## wurtzite GaP (space group P63mc)
GW (G0W0@PBEsol) results
theoretical Eg (direct): 1.984 eV
measured: GaP (P63mc): band gap = 2.19 eV (nanostructure, film, 10 K, photoluminescence excitation)

## BeY2As2Te (space group P-6m2)
DFT (r2SCAN) results
hole eff. mass (directional harmonic avg.): 0.335 m0

## In7P6As (space group Imm2), -1.5% uniaxial strain along [001]
GFN1-xTB (tight binding) results
strain energy: 0.822 meV/atom
axial stress under uniaxial loading (tensile positive): -0.651 GPa

## LaNi₄Cu (space group P6̄m2), +0.5% uniaxial strain along [0001]
DFT (LDA) results
theoretical energy gap: 0.0 eV
measured: unstrained LaNi4Cu (Haucke compound, P6/mmm): band gap = 0 eV (a metal, no gap)

## Pd (space group Fm-3m), at 7.5 GPa
LDA (VWN) results
DOS within ~0.2 eV of EF: 2.041 states/eV per atom
mean Fermi velocity ⟨vF⟩: 3.144 10⁵ m/s
intraband plasma frequency ωp (isotropic average): 7.772 eV
bulk resistivity × MFP, directional mean: 3.902 10⁻¹⁶ Ω m²
measured: Pd (Fm-3m) at ambient pressure: plasma energy = 6.5 eV (crystalline, Drude fit)

## TaNbP₂ (space group P3m1)
DFT-PBE results
mean atomic volume: 20 A^3/atom

## Ga₂AlBP₄ (space group Cm)
DFT-PBEsol results
mean atomic volume: 18 A^3/atom

## CsCl-type CoFe, +1% biaxial strain in the (001) plane
MEAM (force field) results
mean atomic volume: 12 A^3/atom
measured: unstrained CoFe (Pm-3m): volume = 11.66 Å³/atom (diffraction)

## cubic BaTiO₃
PW91 results
formation energy per atom: -3.2 eV/atom
measured: BaTiO3 (P4mm): formation enthalpy = -1659.8 kJ/mol, or -3.4405 eV/atom (298 K)

## KLiBi₂O₆ (space group R32), -3% uniaxial strain along [1-100]
HSE06@PBE results
theoretical energy gap: 0.8 eV

## cubic K₂AgSbCl₆
DFT-PBEsol results
mean atomic volume: 29 A^3/atom

## Zr₄O₇Se (space group Pmm2)
HSE03 results
theoretical energy gap: 1.8 eV

## LaGe₂ (space group P3̄m1)
DFT-PBEsol results
formation energy per atom: -0.7 eV/atom

## Sb₂Te₃ (space group R3̄m), -2% biaxial strain in the (0001) plane
PET-MAD-S 1.6+D3(BJ) (machine-learned potential) results
strain energy: 5.386 meV/atom
average in-plane stress (tensile positive): -1.381 GPa

## westerveldite (FeAs)
AM05 results
remark: not the ground state
magnetic moment per atom: 0.2 μ_B/atom

## FePtNi (space group P3m1), -1.5% biaxial strain in the (0001) plane
DFT-PBE results
DOS within ~0.2 eV of EF: 0.835 states/eV per atom
mean Fermi velocity ⟨vF⟩: 4.155 10⁵ m/s
spin polarization around the Fermi energy: -57.30 %
maximum local spin moment: 2.796 μ_B
strain energy: 7.899 meV/atom
average in-plane stress (tensile positive): -6.743 GPa

## TiMo₂ReTe₈ (space group P6̄m2), at 1 GPa
rev-vdW-DF2 results
mean atomic volume: 25 A^3/atom

## Mg₂Cu₃O₅ (space group I4̄m2)
DFT-PBEsol results
formation energy per atom: -1.3 eV/atom

## wurtzite AlN (space group P6₃mc), -0.8% biaxial strain in the (10-10) plane
HSEsol results
theoretical energy gap: 5.4 eV
measured: unstrained AlN (2H, P63mc): band gap = 6.2 eV (direct)

## WTiCSi (space group R3m)
DFT (r2SCAN) results
unit-cell edge length a: 3.074 angstrom
cell parameter along the c axis: 19.16 angstrom
mass per unit volume: 8.638 g/cm^3
mean nearest-neighbor separation: 2.244 angstrom

## Ba₂Hf₂O₅S (space group Pmmm)
DFT-PBE results
unit-cell edge length a: 4.170 angstrom
lattice parameter b: 4.778 angstrom
cell parameter along the c axis: 8.388 angstrom
mass per unit volume: 7.389 g/cm^3
mean nearest-neighbor separation: 2.289 angstrom
shortest O nearest-neighbour distance: 2.062 angstrom

## Ba2ZrSnO6 (space group P4/mmm), +1.2% biaxial strain in the (001) plane
HSE06@PBE results
theoretical energy gap: 3.9 eV
measured: unstrained BaZr0.5Sn0.5O3 (alloy, Pm-3m): band gap = 4.2 eV (UV-vis diffuse reflectance at room temperature)

## YSnSbS₄, two-dimensional (2D) nanosheet, on the lattice of ScSnSbS4
DFT-PBEsol results
remark: doubtful: differences from other cells or methods may come from unequal k-meshes, smearings or other settings
effective mass of electrons: 0.66 m0

## GaAlN2 (space group P3m1)
DFT-PBE results
theoretical Eg (direct): 2.556 eV